First-principles data

With DFT (r2SCAN), we obtain for chalcopyrite AgAlTe2 a B_0 of 47 GPa. Calculations on LuBi2O4I (space group P4/mmm) with DFT (r2SCAN) yield a B_0 of 75 GPa. Calculations on Pr2UN3 (space group C2/m) with r2SCAN+rVV10 yield a B_0 of 160 GPa. With r2SCAN+rVV10, we obtain for CsLuCdTe3 (space group Cmcm) a B_0 of 23 GPa. Calculations on ScZr2Te4 (space group C2/m) with r2SCAN+rVV10 yield a B_0 of 60 GPa. Calculations on CrCoPt2 (space group P4/mmm) with DFT (r2SCAN) yield a B_0 of 198 GPa. Calculations on Tc2FeSn3 (space group Cmmm) with DFT (r2SCAN) yield a B_0 of 128 GPa. With r2SCAN+rVV10, we obtain for SmAg3Te3 (space group R-3) a B_0 of 43 GPa. With DFT (PBEsol), we obtain for Pd6SnSb (space group P4/mmm) a B_0 of 178 GPa. With DFT (PBEsol), we obtain for Sc3SbTe2 (space group R-3m) a B_0 of 71 GPa. Calculations on Ca2Pd3Cu (space group R-3m) with DFT (r2SCAN) yield a B_0 of 98 GPa. Calculations on La2FeGaO6 (space group P21/c) with DFT (r2SCAN) yield a B_0 of 177 GPa. Calculations on LiB (space group R-3m) with r2SCAN+rVV10 yield a B_0 of 39 GPa. Experiment gives LiB (P63/mmc) a bulk modulus of 48 GPa. Calculations on Co3O4 (space group Fd-3m) with DFT (r2SCAN) yield a B_0 of 230 GPa. In the lab, it shows a bulk modulus of 190 GPa. With DFT (r2SCAN), we obtain for ZrCuGeAs (space group P4/nmm) a B_0 of 126 GPa. With DFT (PBEsol), we obtain for LuSiB (space group P-6m2) a B_0 of 144 GPa.